{"compound": "SrMn2NAs", "space_group": "No. 63", "method": "optB88-vdW", "highest spin moment of any atom [Bohr magnetons]": 2.424}
{"compound": "BaCoF6", "space_group": "No. 166", "method": "mBEEF", "highest spin moment of any atom [Bohr magnetons]": 3.400}
{"compound": "MoBr3", "space_group": "C2/m", "system": "on the lattice of MoCl3", "method": "r2SCAN", "highest spin moment of any atom [Bohr magnetons]": 1.746}
{"compound": "Ca2FeO3", "space_group": "No. 71", "system": "same cell size and shape as Sr2FeO3", "method": "r2SCAN", "highest spin moment of any atom [Bohr magnetons]": 3.495}
{"compound": "RbFeF6", "space_group": "No. 166", "system": "same cell size and shape as RbRuF6", "method": "LDA", "highest spin moment of any atom [Bohr magnetons]": 2.304}
{"compound": "CaNi4O8", "space_group": "No. 166", "system": "uniaxial [0001] strain of -1.5%, laterally clamped", "method": "rev-vdW-DF2+U", "highest spin moment of any atom [Bohr magnetons]": 1.729}
{"compound": "Ba2Mn3As2O2", "space_group": "No. 119", "method": "HISS", "highest spin moment of any atom [Bohr magnetons]": 4.501}
{"compound": "VSeBr", "space_group": "No. 11", "method": "HSE06+D3", "highest spin moment of any atom [Bohr magnetons]": 2.107}
{"compound": "manganese telluride (MnTe)", "space_group": "No. 36", "system": "uniaxial [100] strain of +2.4%, laterally clamped", "method": "optB88-vdW+U", "highest spin moment of any atom [Bohr magnetons]": 4.546, "elastic strain energy [meV atom⁻¹]": 2.944, "σ (uniaxial, tension positive) [GPa]": 1.244, "observed": "unstrained MnTe (NiAs type, P63/mmc): ordered moment = 5 μB (for Mn)"}
{"compound": "FrRhF6", "space_group": "No. 148", "method": "r2SCAN", "highest spin moment of any atom [Bohr magnetons]": 1.126}
{"compound": "CeZrPd2Sb2", "space_group": "No. 12", "method": "PBEsol+SOC", "highest spin moment of any atom [Bohr magnetons]": 0.577, "maximum absolute local orbital moment [Bohr magnetons]": 0.607}
{"compound": "cobalt trifluoride (CoF3)", "space_group": "No. 167", "method": "r2SCAN", "highest spin moment of any atom [Bohr magnetons]": 3.238, "observed": "ordered moment = 4.4 μB (for Co, 4.2 K)"}
{"compound": "CsOsF6", "space_group": "R-3m", "method": "SOGGA", "highest spin moment of any atom [Bohr magnetons]": 2.164}
{"compound": "Sr2FeTaO6", "space_group": "Fm-3m", "method": "LAK", "remark": "not the ground state", "highest spin moment of any atom [Bohr magnetons]": 4.183}
{"compound": "GdOH", "space_group": "P4/nmm", "method": "LDA", "highest spin moment of any atom [Bohr magnetons]": 6.886}
{"compound": "NaLi2MoF6", "space_group": "No. 148", "system": "ε_[0001] = -3%, uniaxial", "method": "TASK", "highest spin moment of any atom [Bohr magnetons]": 2.709}
{"compound": "PbMnF6", "space_group": "No. 166", "method": "vdW-DF-C09", "highest spin moment of any atom [Bohr magnetons]": 2.631}
{"compound": "cuprous chromite (CuCrO2)", "space_group": "No. 63", "system": "at 4.5 gigapascals", "method": "TASK", "highest spin moment of any atom [Bohr magnetons]": 2.977, "observed": "CuCrO2 (R-3m) at ambient pressure: ordered moment = 2.8 μB (single crystal, for Cr, 5 K, neutron diffraction)"}
{"compound": "CsScMnCl6", "space_group": "No. 149", "method": "HSE06", "highest spin moment of any atom [Bohr magnetons]": 4.630}
{"compound": "K2CuF2Br2", "space_group": "No. 12", "method": "BEEF-vdW", "highest spin moment of any atom [Bohr magnetons]": 0.589}
{"compound": "manganese gallium selenide (MnGa2Se4)", "space_group": "No. 82", "method": "LDA", "highest spin moment of any atom [Bohr magnetons]": 3.959, "observed": "ordered moment = 4.8 μB (for Mn, neutron powder diffraction at 4.2 and 3 K)"}
{"compound": "AgMn2InTe4", "space_group": "No. 121", "system": "-1.5% biaxial strain parallel to (001)", "method": "mBJ", "highest spin moment of any atom [Bohr magnetons]": 4.160}
{"compound": "Mg4CoNiO6", "space_group": "No. 12", "method": "r²SCAN+rVV10", "highest spin moment of any atom [Bohr magnetons]": 2.629}
{"compound": "CoNbVO6", "space_group": "P1", "method": "PBEsol", "highest spin moment of any atom [Bohr magnetons]": 2.456}